First-principles data

Q: What does LDA (VWN) give for Bi2CaMg2 (P-3m1, trigonal)?
A: The calculated minimum direct band gap is 0.481 eV.

Q: What does PBE give for ordered Ga0.75Al0.25N (P-43m, cubic) (-0.5% uniaxial strain along [111]) (remark: without LO-TO splitting)?
A: The ω_max(Γ) is 680 1/cm.

Q: What does PBE give for a sheet of SnGe3Se4 (-0.8% biaxial strain in its plane) (remark: doubtful)?
A: The ionization potential (IP) is 4.31 eV.

Task: estimate the PBE result for Li3SnZn (R3m, rhombohedral) (+2.4% uniaxial strain along [0001]).
Answer: volume 17.4 Å³ per atom

Q: What does PBEsol give for AuCuIn8Mn2 (P422, tetragonal)?
A: The DOS near EF (about ±0.4 eV) is 0.541 states/eV per atom, the spin polarization near the Fermi level is 1.71 % and the largest local magnetic moment (spin contribution) is 3.238 μ_B.

Q: What does PBEsol+D3 give for Al3As2In3P4 (Cm, monoclinic) (+1.6% biaxial strain in the (010) plane, other dimensions held)?
A: The conduction-band effective mass is 0.10 mₑ.

Task: estimate the AM05 result for MgF2 (Imma) (started as Imma) (remark: doubtful: it includes the strain energy of another functional's geometry).
Answer: ΔE (vs. Pa-3 phase) 33.46 meV atom⁻¹

Q: What does r²SCAN give for CdSc2Te4 (I-4, tetragonal)?
A: The volume is 37.4 Å³ per atom.

Q: What does PBEsol give for ordered Sn0.75Ge0.25O2 (C2/m, monoclinic) (+1.5% biaxial strain in the (010) plane)?
A: The harmonic mean of the directional hole effective masses is 1.473 mₑ, the E(ε) − E(0) is 4.254 meV atom⁻¹ and the half-trace of the in-plane stress tensor (compression negative) is 4.208 GPa.

Task: estimate the LDA result for Ga2S3 (R-3c).
Answer: volume 17.6 Å³ per atom
Experiment gives Ga2S3 (Cc) a volume of 21.34 Å³/atom (294 K, diffraction).

Task: estimate the rigid-ion Morse (force field) result for NiO (P4_2/mmc, tetragonal).
Answer: volume 11.8 Å³ per atom
In experiments on NiO (Fm-3m), the volume is 9.12 Å³/atom (diffraction).

Q: What does LAK give for Pb6S5Se (P-3m1, trigonal) (+2.4% biaxial strain in the (0001) plane)?
A: The calculated minimum direct band gap is 1.093 eV.